In the lab, GaP (P63mc) shows a band gap of 2.19 eV (nanostructure, film, 10 K, photoluminescence excitation). At the r2SCAN meta-GGA level, wurtzite gallium phosphide in P6_3mc ((11-20) plane strained biaxially by -1.5%) shows a calculated lowest direct bandgap of 1.593 eV.
At the DD-r2SCANH level, BiTaNa2O6 in R3 (ε_biax = +1.6% in the (10-10) plane, all other strains zero) shows a calculated lowest direct bandgap of 3.158 eV.
According to HSE03, TeO3 in R-3c (-1.6% biaxial strain in the (10-10) plane) has a calculated lowest direct bandgap of 2.949 eV.
At the HSE06 hybrid DFT level, Zr2HfBa3O9 in P-3m1 ([0001]–[11-20] shear strain: +3.38%) shows a calculated lowest direct bandgap of 4.937 eV, a ΔE vs. the undeformed cell of 5.832 meV per atom and a shearing stress of 3.770 GPa.
At the B3PW91 level, BiLaO2Te in I4mm shows a calculated lowest direct bandgap of 2.203 eV.
According to optB88-vdW, VLiSe3 in Cm has a calculated lowest direct bandgap of 0.794 eV.
At the DD-RSH-CAM level, Cd3ZnSe4 in P-4m2 shows a calculated lowest direct bandgap of 2.079 eV.
At the HSE06 hybrid DFT level, SnCdCu2STe3 in Cm (at p = 0.5 GPa) shows a calculated lowest direct bandgap of 0.801 eV.
According to HSE06 hybrid DFT, AlMg2AgS4 in I-42m has a calculated lowest direct bandgap of 3.758 eV and a directionally averaged hole effective mass (harmonic mean) of 1.642 m_e.
At the TPSS level, YWN3 in R3c (-3% uniaxial strain along [11-20], other dimensions held) shows a calculated lowest direct bandgap of 1.716 eV.
Experimentally, Mg0.2Zn0.8O (alloy, Fm-3m) has a smallest direct gap of 4.73 eV (film, abstract says band gap). According to HSE12s, ordered Mg0.2Zn0.8O in I-4 has a calculated lowest direct bandgap of 3.330 eV.
According to HSE06 hybrid DFT, BiAg5Ba2Se5S in Cm has a calculated lowest direct bandgap of 1.779 eV.
In the lab, unstrained ScBa2SbO6 (Fm-3m) shows a band gap of 4.2 eV (powder, diffuse reflectance). At the HISS+SOC level, double perovskite ScBa2SbO6 (lattice parameters set to Ba2GaSbO6 values) shows a calculated lowest direct bandgap of 7.440 eV.
At the HSE06 hybrid DFT level, TaCu3S3Se in R3m shows a calculated lowest direct bandgap of 3.343 eV.
At the HSE06 hybrid DFT level, half-Heusler SnPdHf in F-43m shows a calculated lowest direct bandgap of 1.763 eV.
According to B3PW91, K2GeBr4 in C2/m (+0.5% biaxial strain in the (001) plane) has a calculated lowest direct bandgap of 3.784 eV.
At the N12-SX level, SrLiN in P4_2/mmc shows a calculated lowest direct bandgap of 1.670 eV.
According to mBJ+SOC, ordered Cs0.5Rb0.5CaSb in P4mm has a calculated lowest direct bandgap of 2.192 eV.
According to vdW-DF2, Al2GaB2N5 in R3m ((0001) plane strained biaxially by -1.5%) has a calculated lowest direct bandgap of 4.089 eV.
According to r2SCANh, Cd2Zn3S5 in R3m has a calculated lowest direct bandgap of 2.465 eV.
According to evGW0@r2SCAN, Al5C3N in P63mc has a calculated lowest direct bandgap of 2.564 eV.
According to HISS, RbK4AuBi2 in R-3m has a calculated lowest direct bandgap of 1.301 eV.
At the evGW0@r2SCAN level, ordered Mg0.25Cd0.25Hg0.25Zn0.25Te in Pm shows a calculated lowest direct bandgap of 1.814 eV.
At the HSE06 hybrid DFT level, RhYF6 in R-3 shows a calculated lowest direct bandgap of 4.492 eV.
At the r2SCAN meta-GGA level, Cs2SbOF5 in I4mm shows a calculated lowest direct bandgap of 3.999 eV.
At the DSH level, GePtO4 in I4_1md shows a calculated lowest direct bandgap of 3.699 eV.
According to HISS, LaCuS2 in P3m1 (+1.5% shear strain between [0001] and [1-100]) has a calculated lowest direct bandgap of 3.473 eV, a ΔE vs. the undeformed cell of 0.307 meV per atom and a shearing stress of 0.291 GPa.
At the PBEsol0+SOC level, Na4Zr2Se3S3 in Cm shows a calculated lowest direct bandgap of 2.513 eV.
When Sr2Nb2O7 (layered perovskite, Cmc21) is measured, the band gap is 3.9 eV. At the DFT-LDA level, strontium pyroniobate in C2/m shows a calculated lowest direct bandgap of 4.152 eV.
According to DFT (PBEsol), K3In2Br5 in I4/mmm (+2.25% shear strain between [110] and [001]) has a calculated lowest direct bandgap of 1.551 eV.
According to M06-SX, In3AsS3 in Cm has a calculated lowest direct bandgap of 1.449 eV.
According to DD-r2SCANH+SOC, SnCdAgNaS4 in I-4 has a calculated lowest direct bandgap of 2.539 eV.